{"compound": "orthorhombic Ca5Al2Sb6", "space_group": "No. 55", "method": "r2SCAN+rVV10", "volume [Å³ per atom]": 28.9}
{"compound": "tetragonal CsAgI2", "space_group": "No. 140", "method": "r2SCAN+rVV10", "volume [Å³ per atom]": 38.5}
{"compound": "triclinic C26H34N4O10", "space_group": "No. 2", "method": "r2SCAN+rVV10", "volume [Å³ per atom]": 8.7}
{"compound": "K4CdO3", "space_group": "Cc", "method": "DFT-r2SCAN", "volume [Å³ per atom]": 22.0}
{"compound": "tetragonal WFeRu2", "space_group": "No. 123", "method": "DFT-r2SCAN", "volume [Å³ per atom]": 13.7}
{"compound": "monoclinic CsLiBaP2O7", "space_group": "No. 14", "method": "DFT-r2SCAN", "volume [Å³ per atom]": 16.6, "measured": "volume = 16.47 Å³/atom (296 K, diffraction)"}
{"compound": "C22H34Co2N2O20", "space_group": "P-1", "method": "r2SCAN+rVV10", "volume [Å³ per atom]": 8.6}
{"compound": "trigonal Eu4P2I3", "space_group": "No. 164", "method": "r2SCAN+rVV10", "volume [Å³ per atom]": 33.1}
{"compound": "orthorhombic Na2AuSb", "space_group": "No. 63", "method": "r2SCAN+rVV10", "volume [Å³ per atom]": 25.1, "measured": "volume = 25.62 Å³/atom (diffraction)"}
{"compound": "tetragonal Sr2MgPt3Sn4", "space_group": "No. 115", "method": "DFT-r2SCAN", "volume [Å³ per atom]": 23.8}
{"compound": "orthorhombic ZrMnSb", "space_group": "No. 62", "method": "DFT-r2SCAN", "volume [Å³ per atom]": 19.7}
{"compound": "tetragonal TlCm5Se8", "space_group": "No. 82", "method": "r2SCAN+rVV10", "volume [Å³ per atom]": 25.1}
{"compound": "tetragonal Mn2MoGe", "space_group": "No. 139", "method": "DFT-r2SCAN", "volume [Å³ per atom]": 14.2}
{"compound": "La2Pd4CuAl3", "space_group": "P-4m2", "method": "DFT-r2SCAN", "volume [Å³ per atom]": 19.4}
{"compound": "tetragonal MgZrRh2", "space_group": "No. 123", "method": "DFT-r2SCAN", "volume [Å³ per atom]": 16.3}
{"compound": "monoclinic Cs2Be2AsP", "space_group": "No. 8", "method": "r2SCAN+rVV10", "volume [Å³ per atom]": 27.6}